Calculated properties

Formula & Space group & Method & Result & experimental value \\
\hline
BaRhIn & No. 12 & r²SCAN & bare Drude plasma energy 3.13 eV; lowest of the three principal unscreened plasma energies 2.06 eV; position of the lowest plasmon resonance 9.63 eV; negative of the ratio of the real to the imaginary part of the permittivity at 633 nm 0.19; solar-weighted absorptance of an optically thick sample 45 %; visible light transmittance of a 10 nm film 36 % & - \\
beta-NiC2O4 & - & r2SCAN+U & largest spin magnetic moment in an atom-centered sphere 1.70 Bohr magnetons; energy change from the most favourable altermagnetic order to the most favourable competing order -10 meV per magnetic atom & - \\
CaIn2Se4 & No. 66 & r2SCAN+rVV10 & electron effective mass me* along the a direction 0.22 m₀; effective mass of electrons along the crystallographic c axis 0.85 m₀; electron effective mass along b 5.7 m₀ & - \\
Ba2AgZrSe5 & No. 36 & r2SCAN+rVV10 & volume per atom 27.8 Å^3/atom & - \\
Cd2AsCl & Pmma & r2SCAN+rVV10 & computed bandgap 1.24 eV & - \\
SrCO3 & No. 11 & r²SCAN & volume per atom 13.3 Å^3/atom & SrCO3 (Pnma): volume 12.76 Å³/atom (diffraction) \\
Pt2HfAl & P63/mmc & r²SCAN & Hf 5d partial density of states at the Fermi level per eV per Hf atom 0.62; Pt 5d partial density of states at the Fermi level per eV per Pt atom 0.16; Al 3p partial density of states at the Fermi level per eV per Al atom 0.48 & - \\
Ba3Zn2Bi4 & C2/m & r2SCAN+rVV10 & free-carrier plasma frequency 2.17 eV; vF,rms 3.61 ×10⁵ m/s; product of resistivity and mean free path 43.1 ×10⁻¹⁶ Ω m²; smallest intraband plasma frequency 1.31 eV; largest intraband plasma frequency 2.69 eV; product of resistivity and electron mean free path along the most favourable axis 31.5 ×10⁻¹⁶ Ω m² & - \\
Hf2FeGe & P21/m & r²SCAN & mean Bader basin volume V_Bader of Hf 15.1 Å^3; mean Bader basin volume V_Bader of Fe 17.9 Å^3; mean Bader basin volume V_Bader of Ge 21.9 Å^3 & - \\
Rb2Cu2CrS4 & No. 132 & r²SCAN & volume per atom 22.8 Å^3/atom & - \\
MgV4O4(PO4)4 & No. 2 & r2SCAN+U & 3d orbital population per V atom (occupied states) 2.9; barycentre of the filled part of the V 3d band referenced to the valence band edge Ev -3.97 eV; 3p orbital population per P atom (occupied states) 1.0; barycentre of the filled part of the P 3p band referenced to the valence band edge Ev -6.06 eV; 2p orbital population per O atom (occupied states) 4.9; barycentre of the filled part of the O 2p band referenced to the valence band edge Ev -3.62 eV & - \\
Li3PuSe3 & No. 148 & r²SCAN & largest spin magnetic moment in an atom-centered sphere 4.82 Bohr magnetons & - \\